Computed values

Task: estimate the r2SCAN+rVV10 result for a (11-20)-oriented surface of hexagonal Sn5Ti6.
Answer: surface energy 1.6 J/m2

Task: estimate the PBEsol result for InP on GaInAs2 at +0.5% strain, cation first, with Se–Zn pairs.
Answer: size of the barrier's strain 0.423 %

Task: estimate the r²SCAN result for Cs2Al2Sb2O7 (P-3m1).
Answer: density 4.41 g/cm³, energy above competing phases -47 meV/atom and cohesive energy 4.90 eV/atom

Task: estimate the r²SCAN result for the (110) surface of ScAl2N3 (Cmc21).
Answer: surface energy 2.0 J/m2

Q: What does HSE06 give for lutetium thiophosphate (#2)?
A: The computed band gap is 3.0 eV.

Task: estimate the r²SCAN result for CuBaRaSi (#59).
Answer: density 5.89 g/cm³, energy above competing phases 51 meV/atom, cohesive energy 3.25 eV/atom and states at Fermi level 0.48 per eV per atom

Task: estimate the VASP (PBEsol) result for the Rh Σ5(310) boundary decorated with two B atoms.
Answer: boundary energy -0.288 J/m², work of separation 5.11 J/m² and boundary expansion 0.695 Å

Q: What does PBE give for Cu3Au-type InZr3?
A: The energy of formation is -0.3 eV/atom.

Q: What does PBEsol give for Ga2NiLa (#65)?
A: The volume is 19 Å³/atom.

Q: What does r2SCAN+rVV10 give for Li4NaRbSb2 (#166)?
A: The volume is 24 Å³/atom.

Task: estimate the r2SCAN+rVV10 result for Th3Co3Sb4 (I-43d).
Answer: net moment 0.3 μB/atom

Task: estimate the PBEsol result for CaZnSi (P63/mmc).
Answer: density 3.63 g/cm³ and states at Fermi level 0.18 per eV per atom

Task: estimate the r²SCAN result for C40 chromium disilicide (#180).
Answer: volume 12 Å³/atom
Measurements on it find a volume of 12.02 Å³/atom (diffraction).

Task: estimate the r²SCAN result for Pd13Ca3Sb2 (#123).
Answer: energy of formation -0.5 eV/atom

Q: What does r²SCAN give for H_i in fluorite-type platinum dialuminide?
A: The binding energy of one added H atom is -0.65 eV, the volume that one added H atom takes up is 2.8 Å³ and the change of the cell's net moment with one H atom added is 0.00 μB.

Q: What does G0W0 from r2SCAN give for PdLi2O2 (#71)?
A: The least direct gap by G0W0 from r2SCAN is 3.77 eV and the excess of the least direct gap over the band gap by G0W0 from r2SCAN is 0.42 eV.